N-Nb2O5 (C2/m) | HSE06 | computed minimum direct band gap: 3.49 eV [measured: Nb2O5 (orthorhombic T-phase, Pbam): band gap 3.42 eV (powder, UV-vis spectroscopy)]
LaYIO6Cl (P2/c, no. 13) | r2SCAN | computed minimum direct band gap: 3.38 eV
KLi5Se3 (Imm2, no. 44) | HSE06 | computed minimum direct band gap: 3.09 eV
K3Nb3O6(BO3)2 (P31m, no. 157) | HSE06 | computed minimum direct band gap: 3.88 eV
BaC2O2N2 (R-3c) | HSE06 | computed minimum direct band gap: 6.04 eV
CuAsP (P21/c, no. 14) | HSE06 | computed minimum direct band gap: 1.42 eV
α-anhydrous cadmium sulfate (Pmn21, no. 31) | HSE06 | computed minimum direct band gap: 5.57 eV
Li7TaO4F4 (I4/mmm, no. 139) | r2SCAN | computed minimum direct band gap: 2.61 eV
TaNbNF7 (P21, no. 4) | HSE06 | computed minimum direct band gap: 2.88 eV
zinc-blende silver monoiodide | HSE06 | computed minimum direct band gap: 2.50 eV [measured: band gap 2.8 eV (zincblende)]
2H-plumbous iodide | HSE06 | computed minimum direct band gap: 2.91 eV [measured: band gap 2.3 eV]
bismuth(III) chloride (BiCl3) (Cmcm, no. 63) | HSE06 | computed minimum direct band gap: 3.86 eV
LaHfSbO6 (P312, no. 149) | HSE06 | computed minimum direct band gap: 5.30 eV | D_calc: 6.87 g/cm³ | signed distance to the hull of all other phases (positive above): 31 meV atom⁻¹
Ag2AlBS4 (I-4, no. 82) | HSE06 | computed minimum direct band gap: 3.41 eV
InSnF3 (R3m, no. 160) | HSE06 | computed minimum direct band gap: 2.24 eV
TlPt2S3 (P-3m1) | HSE06 | computed minimum direct band gap: 1.58 eV
NbRhGe (F-43m, no. 216) | r2SCAN | computed minimum direct band gap: 1.29 eV
silicon(IV) selenide (SiSe2) (R3, no. 146) | HSE06 | computed minimum direct band gap: 3.50 eV
RbAg3TeSe (C2/m) | HSE06 | computed minimum direct band gap: 0.90 eV
BiSCl (Pnma) | HSE06 | computed minimum direct band gap: 2.31 eV [measured: band gap 1.89 eV (experimental value quoted from Springer Materials)]
LiGaSi2N4 (I-4) | HSE06 | computed minimum direct band gap: 4.86 eV
Na5Co2Al3O10 (C2/m) | HSE06 | computed minimum direct band gap: 4.53 eV
KF3 (R-3m, no. 166) | HSE06 | computed minimum direct band gap: 4.59 eV | D_calc: 2.57 g/cm³ | signed distance to the hull of all other phases (positive above): 96 meV atom⁻¹
rock-salt strontium monoselenide | HSE06 | computed minimum direct band gap: 3.70 eV [measured: smallest direct gap 4.47 eV (NaCl structure, 2 K, at X)]
cubic CsGeI3 (Pm-3m) | HSE06 | computed minimum direct band gap: 0.71 eV [measured: CsGeI3 (R3m): band gap 1.6 eV]
Pb2(CO3)F2 (Cm, no. 8) | HSE06 | computed minimum direct band gap: 4.14 eV
LiMg2TcN4 (Pc, no. 7) | HSE06 | computed minimum direct band gap: 3.22 eV
SrCuSeF (P4/nmm, no. 129) | HSE06 | computed minimum direct band gap: 2.58 eV [measured: SrCuSeF (P4/nmm): band gap 2.8 eV (film, UV-vis-NIR optical transmission)]
RbNaMg2F6 (P4mm, no. 99) | PBE0 | computed minimum direct band gap: 9.67 eV | D_calc: 3.50 g/cm³
KSi2N3 (Cc, no. 9) | HSE06 | computed minimum direct band gap: 4.08 eV | D_calc: 3.40 g/cm³ | signed distance to the hull of all other phases (positive above): 287 meV atom⁻¹
NaLiTe (P63mc) | HSE06 | computed minimum direct band gap: 2.94 eV
Ag2PtBr6 (P-3, no. 147) | HSE06 | computed minimum direct band gap: 2.13 eV